Computed values

formula & symmetry & case & measured & method & remark & result \\
\hline
In2GaP2As & Imm2 & (010) surface, 6.1 Å film & - & vdW-DF-C09 & doubtful: it includes the strain energy of another functional's geometry & surface energy 0.89 J/m2 \\
Cs$_2$O & - & (11-20) thin film, ca. 8 Å thick, outermost cesium exchanged for rubidium & - & r²SCAN & - & valence band maximum below the vacuum level 1.68 eV \\
MgGePb$_2$N$_4$ & I-4, No. 82 & neutral missing germanium atom, 32-atom cell, μ$_i$ = μ$_i$(pure element) & - & DFT-LDA & - & formation enthalpy 5.27 eV \\
CaCdGeP2 & P63mc & (11-20) surface, 7.9 Å film & - & r²SCAN & doubtful: the gap is so narrow that the bands may be crossed or inverted & calculated E$_g$^dir 0.206 eV \\
ordered Mg$_{0.75}$Zn$_{0.25}$O & Pm-3m, No. 221 & gallium at the magnesium position, 1 of 12 replaced & - & r²SCAN+D3(BJ) & doubtful: it includes the strain energy of another functional's geometry & substitution energy 5.00 eV \\
ordered Al$_{0.5}$In$_{0.5}$P$_{0.5}$As$_{0.25}$Sb$_{0.25}$ & Pm, No. 6 & - & - & revTPSS & - & E$_{form}$ -0.22 eV atom⁻¹ \\
Li2TaNbO6 & Amm2 & (010) surface, 6.6 Å film & - & GGA-PBE & - & valence band maximum below the vacuum level 7.76 eV \\
SnSi$_2$Ge$_3$ & P3m1, No. 156 & (11-20) facet, 6.1-Å-thick slab passivated with hydrogen & - & r²SCAN & - & valence band maximum below the vacuum level 4.83 eV \\
Cs$_3$BiSbBr$_9$ & P3m1, No. 156 & - & - & GGA-PBEsol & - & atomic volume 37.4 Å³ per atom \\
FeCoPt & Imm2, No. 44 & (100) facet, 5.3 Å slab & - & GGA-PBEsol & - & magnetic moment per atom 1.73 Bohr magnetons per atom \\
ordered MoS$_{0.5}$Se$_{1.5}$ & Pmn2$_1$, No. 31 & chlorine at the selenium position (site 1 of 3), 1 of 12 replaced & - & DFT-LDA & doubtful: it includes the strain energy of another functional's geometry & substitution energy 0.45 eV \\
NiCu & P-6m2, No. 187 & - & - & optB88-vdW & doubtful & density of states within about 0.2 eV of the Fermi energy 0.799 states/eV per atom; spin polarisation near the Fermi level -15.40 %; largest atomic spin magnetic moment 0.124 μB \\
PtGe$_2$ & Pnnm, No. 58 & (010) facet, 15.7 Å slab & - & PET-OMat-S (machine-learned potential) & - & surface energy 0.91 J/m2 \\
Sc5InN6 & C2/m & neutral N vacancy (next to 6 Sc), 36-atom cell, from the pure elements & - & GGA-PBEsol & - & formation enthalpy 3.76 eV \\
Fe$_2$PtNi & C2/m, No. 12 & (010) facet, 6.7 Å slab & - & GGA-PBE & - & magnetic moment per atom 1.76 Bohr magnetons per atom \\
Ti$_4$Ge$_2$Ni$_3$Si$_3$ & C2, No. 5 & - & - & BLYP & - & density of states within about 0.4 eV of the Fermi energy 0.776 states/eV per atom \\
AgZn$_2$InSe$_4$ & P1, No. 1 & neutral missing indium atom, 32-atom cell, μ$_i$ = μ$_i$(pure element) & - & PET-OMat-S (machine-learned potential) & - & formation enthalpy 2.82 eV \\
cubic ZrC & - & (110) facet, 6.6 Å slab & ZrC (Fm-3m): work function 3.8 eV & GGA-PBEsol & - & work function Φ 3.06 eV \\
marcasite FeTe$_2$ & - & (001) facet, 7.8 Å slab & - & vdW-DF-cx & doubtful & density of states within about 0.2 eV of the Fermi energy 1.053 states/eV per atom \\
Al$_6$N$_3$AsP$_2$ & P31m, No. 157 & - & - & PET-OMAD-S (machine-learned potential) & - & bulk modulus 112 GPa \\
Sc4InN5 & Immm & - & - & r²SCAN & - & a-axis length 3.219 angstrom; unit-cell edge length b 4.544 angstrom; c lattice constant 16.03 angstrom; density ρ 5.167 g/cm3; avg. NN distance r$_{NN}$ 2.243 angstrom; minimum interatomic distance 2.220 angstrom \\
ZnO & F-43m & (110) surface, 8.1 Å film & ZnO (P63mc): ionisation energy 7.4 eV & HSE06@PBE & - & valence band maximum below the vacuum level 7.48 eV \\
Ti$_2$Ag & I4/mmm, No. 139 & - & - & r²SCAN+rVV10 & - & density of states within about 0.2 eV of the Fermi energy 0.607 states/eV per atom; mean Fermi speed 3.830 10⁵ m/s \\
TiSb$_2$ & - & (101) thin film, ca. 11 Å thick, outermost antimony exchanged for lead & - & GGA-PBEsol & - & density of states within about 0.2 eV of the Fermi energy 0.661 states/eV per atom \\
fluorite-type PtIn$_2$ & - & (111) facet, 14.7 Å slab & - & GGA-PBEsol & - & work function Φ 4.19 eV \\
SnZnSi$_2$O$_6$ & C2/c, No. 15 & - & - & r²SCAN & - & a-axis length 10.83 angstrom; unit-cell edge length b 9.609 angstrom; c lattice constant 5.440 angstrom; density ρ 4.200 g/cm3; avg. NN distance r$_{NN}$ 1.707 angstrom; angle β between the conventional lattice vectors a and c 110.1 ° \\
TiSiC2 & P3m1 & - & - & GGA-PBE & - & a-axis length 3.197 angstrom; c lattice constant 16.02 angstrom \\
InAl$_2$Sb$_3$ & P3m1, No. 156 & (11-20) facet, 6.7 Å slab & - & GGA-PBE & - & electron affinity 4.64 eV \\
NiFe & - & (001) thin film, ≈8-Å-thick layer, film plane {311} in the underlying cubic frame & - & LDA (VWN) & - & density of states within about 0.2 eV of the Fermi energy 0.962 states/eV per atom; spin polarisation near the Fermi level -58.78 %; largest atomic spin magnetic moment 2.793 μB \\
B1 InN & - & (001) facet, 9.4 Å slab & - & GGA-PBE & - & avg. NN distance r$_{NN}$ 2.331 angstrom; slab thickness d between the centres of the outermost atoms 7.026 angstrom; minimum interatomic distance 2.330 angstrom \\
2H-SnS2 & P-3m1 & Sb substituting for Sn, 1 in 9 & - & GGA-PBE & doubtful & total spin moment m$_s$ of the cell 0.469 μB; largest atomic spin magnetic moment 0.059 μB \\
wurtzite InP & P6$_3$mc, No. 186 & - & InP (F-43m): volume 25.03 Å³/atom (diffraction) & GGA-PBE & - & atomic volume 26.4 Å³ per atom \\